First-principles data

monoclinic GeSi2N4 (space group P2_1/m, No. 11), neutral vacancy on the nitrogen sublattice (site 3 of 4), 28-atom supercell, elemental reference states / DFT-PBEsol (remark: doubtful) / formation energy: 5.15 eV
bcc molybdenum, (001) slab, 12.6-Å-thick slab / DFT-PBEsol / work function: 3.93 eV [experiment: work function = 4.5 eV (single crystal, (001) face, thermionic emission)]
PdSe2 (space group Pa-3), (100) surface, 6.2 Å film / DFT-PBE / surface energy: 0.18 J/m²
ZrTiO4 (space group C2/m), (001) surface, 14.5 Å film / DFT-PBE / computed smallest direct gap: 3.191 eV [experiment: bulk ZrTiO4 (alloy, Pbcn): band gap = 3.65 eV (diffuse reflectance at room temperature)]
tetragonal Zr3Si2 (space group P4/mbm, No. 127) / DFT-r2SCAN / density of states within about 0.2 eV of the Fermi level: 0.716 states/eV per atom
rhombohedral Nb2VMoO6 (space group R3, No. 146) / DFT-PBEsol / volume: 10.7 Å³ per atom
monoclinic Mg4Ni3 (space group C2/m, No. 12), (001) slab, 16.0-Å-thick slab / DFT-PBEsol / density of states within about 0.2 eV of the Fermi level: 0.620 states/eV per atom
tetragonal Nb5CN4 (space group I4/m, No. 87), (001) slab, 6.6-Å-thick slab / PET-OMat-S (machine-learned potential) / surface energy: 1.02 J/m²
trigonal Y4InAlN6 (space group P3m1, No. 156), carbon on the nitrogen site (site 3 of 6), 16.7% C substitution / DFT-r2SCAN / net spin moment of the cell: 1 μB / largest spin moment on one atom: 0.436 μB
cubic Na4BrCl3 (space group Pm-3m, No. 221) / DFT-PBEsol / density: 2.517 g/cm³ / mean distance to the nearest neighbour: 2.842 Å / lattice constant a: 5.683 Å / mean distance from Cl to its 6 nearest neighbours: 2.842 Å / mean distance from Br to its 6 nearest neighbours: 2.842 Å
monoclinic W2Mo3S3Se7 (space group Cm, No. 8), neutral vacancy on the tungsten sublattice (next to 3 S and 3 Se), 30 atoms per supercell / optB88-vdW / net spin moment of the cell: 0.001 μB / largest spin moment on one atom: 0.000 μB
hcp palladium (space group P6_3/mmc, No. 194), (10-10) slab, 14.4-Å-thick slab / DFT-r2SCAN / work function: 5.20 eV [experiment: Pd (Fm-3m): work function = 5.12 eV (given as chemical potential of solid metal)]
Y2VPO8 (space group I-4m2) / DFT-r2SCAN / formation energy: -3.33 eV per atom
MgZn2O3 (space group I-4m2), neutral Mg-on-Zn antisite, under -2.4% of biaxial strain in the (001) plane, 30-atom cell, from the pure elements / DFT-r2SCAN (remark: doubtful: it includes the strain energy of another functional's geometry) / formation energy: -2.51 eV
Hf2Sn2Te3SSe4 (space group P1) / PET-OMat-S (machine-learned potential) / bulk modulus: 10 GPa
orthorhombic palladium monosilicide, antimony on the silicon site, substituted fraction x = 1/16 / DFT (LDA) (remark: doubtful: it includes the strain energy of another functional's geometry) / substitution energy: 1.21 eV
hexagonal dihafnium sulfide (Hf2S) (space group P6_3/mmc, No. 194), phosphorus on the sulfur site, substituted fraction x = 1/8 / DFT-PBE / lattice constant a: 3.392 Å / lattice constant c: 11.78 Å / mean distance from the doped site to its 6 nearest neighbours: 2.625 Å / change in volume per atom: 0.496 %
orthorhombic HfTi3Si8 (space group Amm2, No. 38), neutral vacancy on the titanium sublattice (site 2 of 2), 36 atoms per supercell / vdW-DF-C09 / density of states within about 0.4 eV of the Fermi level: 0.267 states/eV per atom
GaAl3O6 (space group R3), Cd substituting for Ga, 1 in 4 / DFT (LDA) / net spin moment of the cell: 1 μB / largest spin moment on one atom: 0.126 μB
Rb2Sn2O3 (space group R-3m), neutral Rb vacancy (site 2 of 2), 28-atom cell / DFT-PBEsol (remark: doubtful: the moment doesn't fit the electron count, so bands are partly filled on this k-mesh) / computed widest gap near the Fermi level: 1.249 eV / computed gap between filled and empty levels: 0.000 eV
monoclinic BiSb3Se3Te3 (space group Cm, No. 8) / PBE0@PBE (remark: doubtful) / computed widest gap near the Fermi level: 0.321 eV / computed gap between filled and empty levels: 0.321 eV
orthorhombic MgCuO2 (space group Pmn2_1, No. 31), (100) slab, 8.3-Å-thick slab / DFT-PBEsol / surface energy: 1.07 J/m²
orthorhombic AlGaPAs (space group Pmc2_1, No. 26), (010) slab, 20.4-Å-thick slab / DFT-PBEsol / ionization potential: 5.16 eV
rock-salt yttrium nitride (space group Fm-3m, No. 225) / DFT-PBE / volume: 14.8 Å³ per atom [experiment: volume = 14.50 Å³/atom (diffraction)]
orthorhombic SiGe (space group Pmna, No. 53), neutral germanium self-interstitial, biaxial ε∥ = -3% on (001), 32 atoms/cell / DFT-PBEsol / largest shift of a host atom: 1.481 Å
monoclinic Bi2InSb3Te9 (space group Cm, No. 8), two-dimensional structure, 2 layers thick / PBE+D3(BJ) (remark: doubtful) / electron affinity: 4.62 eV
CuAlCr4S8 (space group I-4m2), Sn substituting for Cr, 1 in 8 / r2SCAN+rVV10 (remark: doubtful: it includes the strain energy of another functional's geometry) / substitution energy: 2.20 eV
NbMoB4 (space group P6/mmm), Ta substituting for Nb, 1 in 4 / DFT-PBEsol / lattice constant a: 3.076 Å / lattice constant c: 6.473 Å / mean distance from the doped site to its 12 nearest neighbours: 2.411 Å / change in volume per atom: 0.001 %
Ge3Si5 (space group Pm), Sb substituting for Ge (site 2 of 3), 1 in 12 / GFN1-xTB (tight binding) / computed gap between filled and empty levels: 0.000 eV
orthorhombic YSc2In2N5 (space group Immm, No. 71) / DFT-PBEsol / hole mass (harmonic mean over directions): 0.419 m_e / shear modulus (Hill average): 106.8 GPa / Young's modulus (Hill average): 269.6 GPa
ZnSnS2 (space group R3m), sheet, 2 layers / rev-vdW-DF2 (remark: doubtful) / electron affinity: 4.56 eV
antimony (Sb), slab cut parallel to the (0001) plane, ~15 Å thick / DFT-PBE / density of states within about 0.2 eV of the Fermi level: 0.109 states/eV per atom